DFT results

At the r²SCAN level, LaPd2Ga (R-3m) shows a unit cell dimension a of 4.414 Å and a lattice parameter c of 14.74 Å.
According to PBEsol, NbFe4B2 (Cmmm) has a unit cell dimension a of 3.355 Å, a cell length b of 11.99 Å, a lattice parameter c of 3.349 Å, a crystallographic density D_x of 8.331 g/cm^3, a mean NN distance of 2.081 Å and a shortest interatomic distance of 1.776 Å.
At the r2SCAN+D3(BJ) level, 1T'-TaTe2 shows a unit cell dimension a of 14.81 Å, a cell length b of 3.660 Å, a lattice parameter c of 9.453 Å and a conventional unit cell angle β of 111.3 degrees. When it is measured, a = 14.76, b = 3.63, c = 9.32 Å (X-ray diffraction at room temperature, on the paper's own axes).
At the r²SCAN level, Li substituting for Mg (next to 6 Ga and 6 Mg) in Mg2Ga (P-62m) (1 in 24) shows a unit cell dimension a of 5.436 Å, a lattice parameter c of 4.646 Å, an average distance from the impurity site to the 12 nearest atoms of 3.065 Å and a per-atom volume change ΔV/V_0 of -0.634 %.
At the r²SCAN level, a vanadium atom occupying a Pt lattice site in L12-ordered Fe3Pt (1 in 8) (remark: doubtful) shows a unit cell dimension a of 3.737 Å, an average distance from the impurity site to the 12 nearest atoms of 2.635 Å and a per-atom volume change ΔV/V_0 of -0.557 %.
According to HSE06, K2HfH6 (No. 189) has a unit cell dimension a of 6.342 Å, a lattice parameter c of 3.268 Å, a crystallographic density D_x of 3.833 g/cm^3, a mean NN distance of 2.144 Å and a shortest interatomic distance of 1.954 Å.
According to r²SCAN, P substituting for S in a sheet of MoSSe (1 in 12) has a unit cell dimension a of 3.260 Å, a separation of the outermost nuclei along the surface normal of 3.208 Å, an average distance from the impurity site to the 3 nearest atoms of 2.388 Å and a change in the in-plane area per atom of 0.602 %.
At the r²SCAN level, the point defect Mn_Fe in FeNiZn2 (No. 99) (1 in 8) shows a unit cell dimension a of 2.646 Å, a lattice parameter c of 7.121 Å, an average distance from the impurity site to the 12 nearest atoms of 2.613 Å and a per-atom volume change ΔV/V_0 of 0.757 %.